First-principles data

PBEsol gives Mg$_{2}$O$_{4}$Zr in Pbam, orthorhombic an average volume per atom of 11.4 Å³ per atom.

r²SCAN+SOC predicts that Br$_{8}$CsRb$_{3}$ in Cm, monoclinic has an average volume per atom of 42.8 Å³ per atom.

PBEsol predicts that CoHf$_{2}$N in Cmcm, orthorhombic (ε_[010] = -1.6%, uniaxial) has an average volume per atom of 13.5 Å³ per atom.

When HgTe (F-43m) is measured, the volume is 33.85 Å³/atom (diffraction). Stillinger-Weber (force field) gives mercury telluride in P4$_{2}$/mnm, tetragonal an average volume per atom of 36.3 Å³ per atom.

r²SCAN predicts that CdKP in P$\bar{6}$m2, hexagonal has an average volume per atom of 28.2 Å³ per atom.

r²SCAN predicts that CuHgTe$_{3}$Tl in Cm, monoclinic has an average volume per atom of 32.7 Å³ per atom.

PBEsol predicts that Br$_{4}$I$_{2}$K$_{2}$Te in I4/m, tetragonal has an average volume per atom of 35.6 Å³ per atom.

r²SCAN predicts that CuPt-ordered AlInP$_{2}$ in R3m, rhombohedral (at p = 1 GPa) has an average volume per atom of 22.7 Å³ per atom.